Simulation summary

At the PBEsol level, ordered Zn0.5Hg0.5Se0.5Te0.5 in #156 shows a mean atomic volume of 28.4 Å3/atom.
According to PBEsol, ordered Ga0.75Al0.25As in #156 (biaxially strained by +1% in the (0001) plane) has a mean atomic volume of 23.4 Å3/atom.
At the MS2 level, Co1 Hf1 Si1 in #216 shows a mean atomic volume of 15.7 Å3/atom.
At the GFN1-xTB (tight binding) level, wurtzite CuCl in P63mc (-3% biaxial strain in the (0001) plane) shows a mean atomic volume of 20.3 Å3/atom. When unstrained CuCl (P63mc) is measured, the volume is 21.25 Å³/atom (diffraction).
At the PBEsol level, Al2 Ga1 N6 Sc3 in #8 shows a mean atomic volume of 12.4 Å3/atom.
According to MEAM (force field), Co1 Fe1 Mn1 Ni5 in #25 (biaxially strained by +1.2% in the (001) plane) has a mean atomic volume of 11.4 Å3/atom.
According to PBEsol, Cr1 Ge3 La1 in #194 has a mean atomic volume of 18.4 Å3/atom. As measured, it has a volume of 19.20 Å³/atom (295 K, diffraction).
At the PBEsol level, Hf3N4 in I-43d shows a mean atomic volume of 15.1 Å3/atom.
According to PBEsol, ordered Sn0.5Ge0.5O2 in #31 has a mean atomic volume of 10.8 Å3/atom.
According to PBEsol, C2 O6 Ti1 in #5 has a mean atomic volume of 9.8 Å3/atom.
At the PET-OMAD-S (machine-learned potential) level, Al2 Cu1 Ni1 in #123 (biaxially strained by +3% in the (001) plane) shows a mean atomic volume of 12.5 Å3/atom.
At the LDA level, B1 Ni4 Y1 in #191 (biaxially strained by +3.6% in the (10-10) plane) shows a mean atomic volume of 12.1 Å3/atom.
According to MACE-MPA-0 (machine-learned potential), PtCo2NiSi8 in C2/m has a mean atomic volume of 13.9 Å3/atom.
According to PET-OMat-S (machine-learned potential), KTlTeCl6 in P42/mmc has a mean atomic volume of 31.1 Å3/atom.
At the PET-MAD-S 1.6 (machine-learned potential) level, Hf2 N6 Ti1 Zr3 in #8 (biaxially strained by +0.5% in the (001) plane) shows a mean atomic volume of 11.7 Å3/atom.
At the PET-MAD-S 1.6 (machine-learned potential) level, Ag2 Cu1 Sn1 in #11 shows a mean atomic volume of 17.3 Å3/atom.
According to PET-OMat-S (machine-learned potential), cubic perovskite SrSnO3 (under 5 GPa) has a mean atomic volume of 13.5 Å3/atom. Experimentally, SrSnO3 (Pnma) at ambient pressure has a volume of 13.07 Å³/atom (diffraction).
At the MACE-MPA-0+D3(BJ) (machine-learned potential) level, B1 Ge1 Li1 O4 in #82 shows a mean atomic volume of 10.2 Å3/atom. When it is measured, the volume is 9.99 Å³/atom (diffraction).
According to PBEsol, D023 ZrAl3 (biaxially strained by +2% in the (001) plane) has a mean atomic volume of 17.6 Å3/atom. Experiment gives unstrained ZrAl3 (I4/mmm) a volume of 17.34 Å³/atom (diffraction).
At the PBEsol level, C2 Mo1 Ti1 in #123 shows a mean atomic volume of 10.0 Å3/atom.
At the PET-OMat-S (machine-learned potential) level, Au1 Cu1 Te1 in #63 shows a mean atomic volume of 23.5 Å3/atom.
At the PBEsol level, Ge2 Pd1 in #140 shows a mean atomic volume of 16.5 Å3/atom.
At the PET-MAD-S 1.6+D3(BJ) (machine-learned potential) level, Au1 I4 Sc1 in #12 (under 3 GPa) shows a mean atomic volume of 30.4 Å3/atom.
At the PBEsol level, In1 Ni2 Sb1 in #4 (under 12 GPa) shows a mean atomic volume of 14.7 Å3/atom.